[r²SCAN] ZnNi3Y2Ge4 (P-4m2), at a pressure of 4 GPa: lattice parameter a = 4.015 Å, c-axis lattice parameter = 9.764 Å, D_calc = 7.489 g/cm^3, mean nearest-neighbour (NN) spacing = 2.482 Å, shortest Ge–neighbor distance in the first coordination shell = 2.294 Å, longest Ge–neighbour distance in the first coordination sphere = 2.448 Å
[r²SCAN] In5N2As2Sb (R3m), +1% [0001] uniaxial strain: lattice parameter a = 4.023 Å, c-axis lattice parameter = 51.73 Å, D_calc = 6.002 g/cm^3, mean nearest-neighbour (NN) spacing = 2.384 Å, shortest Sb–neighbor distance in the first coordination shell = 2.762 Å, longest Sb–neighbour distance in the first coordination sphere = 2.855 Å
[r²SCAN] InPt6Pd2 (Imm2), ε_biax = +0.75% in the (100) plane: lattice parameter a = 3.890 Å, unit-cell parameter b = 8.495 Å, c-axis lattice parameter = 8.506 Å, D_calc = 17.70 g/cm^3, mean nearest-neighbour (NN) spacing = 2.780 Å, shortest In–neighbor distance in the first coordination shell = 2.783 Å
[HSE] Tl3ZnAsSe4 (P1), ε_biax = -0.5% in the (001) plane: lattice parameter a = 5.941 Å, unit-cell parameter b = 7.217 Å, c-axis lattice parameter = 7.334 Å, D_calc = 6.758 g/cm^3, mean nearest-neighbour (NN) spacing = 2.558 Å, shortest Tl–neighbor distance in the first coordination shell = 2.644 Å
[GGA-PBEsol] PdMnFe2 (Fm-3m), at a pressure of 15 GPa (remark: doubtful): lattice parameter a = 5.687 Å, D_calc = 9.861 g/cm^3, mean nearest-neighbour (NN) spacing = 2.462 Å, shortest Pd–neighbor distance in the first coordination shell = 2.462 Å, longest Pd–neighbour distance in the first coordination sphere = 2.462 Å, (V − V_0)/V_0 = -7.116 %
[HSE] K2ThCu2S4 (C2/m): lattice parameter a = 14.57 Å, unit-cell parameter b = 4.035 Å, c-axis lattice parameter = 7.621 Å, D_calc = 4.460 g/cm^3, mean nearest-neighbour (NN) spacing = 2.611 Å, lattice angle β of the conventional cell = 110.0 °; vs lab value: a = 14.522, b = 4.026, c = 7.566 Å (on the paper's own axes)
[r²SCAN] Al3PtIrMo3 (R3): lattice parameter a = 6.937 Å, c-axis lattice parameter = 8.633 Å, D_calc = 10.47 g/cm^3, mean nearest-neighbour (NN) spacing = 2.520 Å
[r²SCAN] Ti4Sn3SrO12 (Amm2), -0.5% [010] uniaxial strain: lattice parameter a = 7.640 Å, unit-cell parameter b = 7.555 Å, c-axis lattice parameter = 9.249 Å, D_calc = 5.146 g/cm^3, mean nearest-neighbour (NN) spacing = 1.958 Å, shortest Sn–neighbor distance in the first coordination shell = 2.264 Å